Simulation summary

crystal & space group & functional & average volume per atom [Å³/atom] & experiment \\
\hline
Co3Al4 & R-3m & r²SCAN & 12.7 & - \\
rhombohedral Ga$_{4}$HgAs$_{4}$S & R3m & r²SCAN+rVV10 & 23.0 & - \\
tetragonal GaBeCuSe$_{3}$ & I$\bar{4}$2d & r²SCAN & 20.2 & - \\
rhombohedral ordered ScSe$_{0.8}$S$_{0.2}$ & R$\bar{3}$m & r²SCAN & 19.8 & - \\
orthorhombic Bi$_{2}$RhSr & Immm & r²SCAN+rVV10 & 27.1 & - \\
orthorhombic ordered Ga$_{0.25}$Al$_{0.75}$N & Pmn2$_{1}$ & r²SCAN & 10.7 & - \\
monoclinic In$_{2}$Bi$_{5}$O$_{12}$ & C2/m & r²SCAN & 14.5 & - \\
AuPO4 & C2/c & r²SCAN+rVV10 & 13.5 & - \\
triclinic Au$_{2}$GeF$_{8}$ & P$\bar{1}$ & r²SCAN+rVV10 & 13.4 & - \\
BeHCl & C2/m & r²SCAN+rVV10 & 15.5 & - \\
tetragonal BeZnTe$_{2}$ & I$\bar{4}$2d & r²SCAN+rVV10 & 25.1 & - \\
monoclinic ordered AgGa$_{0.5}$Al$_{0.5}$O$_{2}$ & C2/m & r²SCAN & 11.5 & - \\
trigonal Al$_{2}$Nb$_{3}$ZrC$_{2}$ & P3m1 & r²SCAN & 15.2 & - \\
orthorhombic SiTeS & Pbam & HSE06 & 38.4 & - \\
triclinic nickel metavanadate & - & r²SCAN+U & 10.9 & volume 10.88 Å³/atom (diffraction) \\
CuAlTe2 & I-42d & r²SCAN & 27.4 & - \\
tetragonal Hg$_{2}$Li & I4/mmm & r²SCAN & 20.4 & - \\
tetragonal In$_{3}$Hg$_{2}$Ag$_{3}$Te$_{8}$ & P$\bar{4}$ & r²SCAN+rVV10 & 33.9 & - \\
tetragonal Pd$_{4}$Li$_{3}$Sb & I4/mmm & r²SCAN & 14.4 & - \\
hexagonal Zr$_{3}$Zn$_{2}$O$_{8}$ & P6$_{3}$mc & r²SCANh & 12.5 & - \\
pre-perovskite PTO & - & HSE06 & 14.8 & volume 14.65 Å³/atom (293 K, diffraction) \\
orthorhombic barium triselenide & Aea2 & r²SCAN+rVV10 & 31.6 & BaSe3 (P-421m): volume 28.15 Å³/atom (diffraction) \\
LaRu2P2 & I4/mmm & r²SCAN & 17.8 & - \\
monoclinic Th$_{3}$Cs$_{2}$Te$_{6}$ & C2/m & r²SCAN+rVV10 & 43.1 & - \\
orthorhombic Sc$_{2}$SbSe & Pmmn & r²SCAN & 23.4 & - \\
orthorhombic Ag$_{4}$Ba$_{4}$Si$_{2}$Te$_{9}$ & Pbam & r²SCAN+rVV10 & 31.8 & - \\
Cu2MnAlSe4 & I-4 & r²SCAN & 22.0 & - \\
tetragonal CuPmOSe & P4/nmm & r²SCAN & 17.3 & - \\
triclinic BGGSe & P1 & r²SCAN & 27.3 & - \\
Ba2Al3Si & Pmm2 & r²SCAN & 29.7 & - \\
η6-Sn$_{4}$Cu$_{5}$ & - & MS2 & 17.5 & - \\
triclinic CsGeTaS$_{5}$ & P$\bar{1}$ & r²SCAN+rVV10 & 25.9 & - \\